Crystal, Symmetry, measured, Theory, Shear modulus [GPa], Young's modulus [GPa]
Cu₂CdGeSe₃S, "Cm, #8", -, r2SCAN+rVV10, 25, 68
Gd₃CuO₆, "Cmmm, #65", -, r2SCAN+U, 58, 154
KCu4Se3, P4/mmm, "shear modulus 13 GPa (polycrystal, from ultrasonic sound velocities)", DFT-r2SCAN, 16, 44
trimolybdenum phosphide (Mo₃P), "I4̄2m, #121", -, DFT-r2SCAN, 107, 284
WCo₇, "P6̄m2, #187", -, DFT-r2SCAN, 98, 257
Ge₃AsP₂, "C2/m, #12", -, r2SCAN+rVV10, 26, 62
Bi2Sn2S5, P-3m1, -, r2SCAN+rVV10, 24, 61
FeSi-type PdAl, -, -, DFT-r2SCAN, 74, 193
Ti₆Ni₇Al₁₆, "Fm3̄m, #225", -, DFT-r2SCAN, 104, 251
YSc₄O, "Cmcm, #63", -, DFT-r2SCAN, 43, 106
BaNdGaO4, P212121, -, r2SCAN+rVV10, 56, 145
CaTe₂O₅, "P2₁/c, #14", -, DFT-r2SCAN, 19, 47
Cr₂Ta₂O₁₁, "R3̄m, #166", -, DFT-r2SCAN, 33, 77
gamma-Fe₂WO₆, -, -, r2SCAN+U, 66, 176
Mn₅Co₂, "R3̄m, #166", -, DFT-r2SCAN, 53, 138
CuCd₂GaS₄, "Cm, #8", -, DFT-r2SCAN, 16, 44
scandium tellurate (Sc₂TeO₆), "P321, #150", -, DFT-r2SCAN, 73, 191
SrO, Pm-3m, "SrO (Fm-3m): shear modulus 60.7 GPa (240 K, Hill average of single-crystal elastic constants); SrO (cubic, Fm-3m): Young's modulus 143 GPa (polycrystal, 293 K, isotropic average from single-crystal data)", DFT-r2SCAN, 34, 92
TiVFe₆, "P4/mmm, #123", -, DFT-r2SCAN, 75, 193
rock-salt yttrium antimonide, -, -, DFT-r2SCAN, 40, 100
TiV₂O₇, "Pa3̄, #205", -, DFT-PBEsol, 39, 98
Sc₅Ru, "Cmmm, #65", -, DFT-r2SCAN, 25, 67
AgCuCdSiSe4, I-4, -, DFT-r2SCAN, 20, 53
BaSrAuSi₃, "Fmmm, #69", -, DFT-r2SCAN, 47, 115
Ca₄Ta₂O₉, "P3̄c1, #165", -, r2SCAN+rVV10, 58, 151
ordered AcTe₀.₅Se₀.₅, "R3̄m, #166", -, r2SCAN+rVV10, 27, 71
ZrNi₆Si₆, "P6/mmm, #191", -, DFT-r2SCAN, 91, 237
SrCa₅O₆, "C2/m, #12", -, r2SCAN+rVV10, 78, 191
MoSi2-type Ti₂Pd, -, -, r2SCAN+rVV10, 68, 177
CuGaTeSe, I212121, -, DFT-r2SCAN, 30, 76
Nb₅Se₈, "C2/m, #12", -, DFT (LDA), 46, 115
CoAl3O6, R3, -, r2SCAN+U+rVV10, 166, 412